First-principles data

r2SCAN gives NiV2O6 (Amm2) a computed widest band gap in the vicinity of the Fermi level of 1.180 eV and a computed energy gap between occupied and unoccupied states of 1.180 eV.
LC-ωPBE gives monoclinic RbCrSnSe₄ (Pm) a computed widest band gap in the vicinity of the Fermi level of 5.810 eV, a computed energy gap between occupied and unoccupied states of 5.810 eV and a largest local magnetic moment (spin contribution) of 3.112 μ_B.
TPSS gives triclinic GaPSe₃Te (P1) a computed widest band gap in the vicinity of the Fermi level of 1.102 eV and a computed energy gap between occupied and unoccupied states of 1.102 eV.
r2SCAN+rVV10 gives a substitutional Hf impurity at the vanadium site (Hf_V) (site 1 of 2) in monoclinic indium vanadate (C2/m) (1 in 4) (remark: doubtful) a computed widest band gap in the vicinity of the Fermi level of 2.181 eV.
PBEsol predicts that neutral interstitial Ca (Caᵢ) in orthorhombic BaCaZnS₃ (Cmcm) (36-atom cell) has a computed widest band gap in the vicinity of the Fermi level of 1.930 eV and a computed energy gap between occupied and unoccupied states of 0.000 eV.
HSE06+SOC gives a substitutional Cr impurity at the Mg site (CrMg) in rhombohedral magnesium cyanamide (MgCN₂) (R3̄m) (1 in 16) (remark: doubtful) a computed widest band gap in the vicinity of the Fermi level of 2.383 eV.
HSE06 predicts that a substitutional Zr impurity at the Y site (ZrY) in orthorhombic Y₂Sc₅N₇ (Immm) (1 in 4) has a computed widest band gap in the vicinity of the Fermi level of 0.824 eV and a computed energy gap between occupied and unoccupied states of 0.000 eV.
In the lab, undoped MoO3 (orthorhombic alpha-MoO3, Pnma) shows a band gap of 3.2 eV. r2SCAN+rVV10 gives a substitutional Au impurity at the Mo site (AuMo) in alpha-molybdenum(VI) oxide (12.5% Au) a computed widest band gap in the vicinity of the Fermi level of 0.726 eV and a computed energy gap between occupied and unoccupied states of 0.726 eV.